A (010)-oriented slab of TiPt2 (around 8 angstroms thick, outermost platinum swapped out for palladium) was studied in DFT-PBEsol (remark: doubtful), where its DOS near EF (about ±0.2 eV) equals 0.969 states/eV per atom.
Within HISS, W2B3 in Imm2 is found to have a computed band gap of 0.00 eV.
A (100) film of MoAl (about 8 Å thick) was studied in DFT-HSE06, where its work function Φ equals 4.09 eV.
Within DFT-HSE06, CuGeNO(010) in Pmc21 (film thickness 13.5 Å) is found to have a computed band gap of 2.12 eV.
Within r2SCAN+rVV10, the V_Fe^{0} defect in FePt in Pmma (32-atom host supercell, Fe-rich regime) (remark: doubtful: it includes the strain energy of another functional's geometry) is found to have a formation energy of 1.59 eV.
Within TASK, the Zr_Lu defect in CsLuTe2 in P63/mmc (1 out of 8) is found to have a net spin magnetisation per cell of 1 μ_B and a largest on-site spin moment of 0.683 μ_B.
A neutral Ge-on-P antisite (site 2 of 3) in CuGe2P3 in Cc (36-atom cell, from the pure elements) was studied in DFT (LDA) (remark: doubtful: it includes the strain energy of another functional's geometry), where its formation energy equals 0.46 eV.
Within HSE12s+SOC, Ta5Ti3Si8 in Cm is found to have a DOS near EF (about ±0.4 eV) of 0.401 states/eV per atom and an excess enthalpy over a mechanical mixture of Pnma TiSi and Pnma TaSi of -20.16 meV/atom.
Within DFT-r2SCAN, V3Au2(110) in I4/mmm (film thickness 4.3 Å) is found to have a work function Φ of 4.53 eV.
TiSi6C7 in Imm2 was studied in r2SCAN+SOC, where its computed width of the largest electronic gap close to EF equals 1.530 eV and its computed gap between the highest occupied and lowest unoccupied levels equals 1.530 eV.
Within DFT-PBEsol, HgZnSeTe(110) in Pmn21 (film thickness 7.7 Å) is found to have an ionization potential of 5.35 eV.
Within DFT-r2SCAN, the Re_Si defect in akimotoite (MgSiO3) (1 out of 8) is found to have a lattice constant a of 4.802 Å, a lattice parameter c of 13.60 Å, a doped-site bond distance d_avg, averaged over the 6 nearest neighbours of 1.998 Å and a relative change in volume per atom of 3.359 %.
SrInBF6 in P1 was studied in DFT-HSE06 (remark: doubtful), where its orientationally averaged effective hole mass (harmonic average) equals 2.645 m_0.
Within HISS, CsFeI2Br in C2/m (remark: doubtful: it relaxed to a cell whose proportions differ from the given one's by over 8%) is found to have an orientationally averaged effective hole mass (harmonic average) of 2.113 m_0 and a largest on-site spin moment of 3.671 μ_B.
The Sn_Cu defect (site 1 of 2) in luzonite (Cu3AsS4) (1 out of 12) was studied in DFT-r2SCAN, where its DOS near EF (about ±0.4 eV) equals 0.380 states/eV per atom.
Within mTASK, tetragonal BaTiO3 in P4mm is found to have a computed width of the largest electronic gap close to EF of 2.874 eV and a computed gap between the highest occupied and lowest unoccupied levels of 2.874 eV. As measured, BaTiO3 (P4mm) has a band gap of 3.2 eV.
Hf substituting for Ti in TiBiAl2O6 in R3 (1 in 4) was studied in DFT-r2SCAN, where its near-EF spin polarization equals 97.22 %, its net spin magnetisation per cell equals 4 μ_B and its largest on-site spin moment equals 1.001 μ_B.
Within DFT (LDA), an atomically thin sheet of Mg2Al2S3Te2 in P-3m1 (1L) is found to have a CBM depth below vacuum of 3.05 eV.
Within DFT-PBEsol, BaCF in C2/m is found to have a heat of formation of -1.89 eV/atom.
Within DFT-HSE06, Ba2IrPdIn4(010) in Amm2 (film thickness 11.3 Å) (remark: doubtful: it includes the strain energy of another functional's geometry) is found to have a surface energy per unit area of 0.87 J/m2.
Within DFT-r2SCAN, a neutral Si-on-Mg antisite in MgNiSi in I4/mmm (30-atom cell) is found to have a DOS near EF (about ±0.4 eV) of 0.440 states/eV per atom.
Ga6P5As in P31m was studied in GLLB-SC, where its me* equals 0.18 m_0.
PbCdSn2Te4 in P-1 was studied in DFT-r2SCAN (remark: doubtful: the cell's symmetry or starting geometry may have kept it from a lower structure), where its lattice constant a equals 4.498 Å, its lattice constant b equals 7.722 Å and its lattice parameter c equals 7.795 Å.
Zr substituting for Ta in TaMoCo5Pt in Amm2 (16.7% Zr) was studied in DFT-r2SCAN, where its DOS near EF (about ±0.4 eV) equals 0.670 states/eV per atom, its near-EF spin polarization equals -11.07 %, its net spin magnetisation per cell equals 21.09 μ_B and its largest on-site spin moment equals 1.096 μ_B.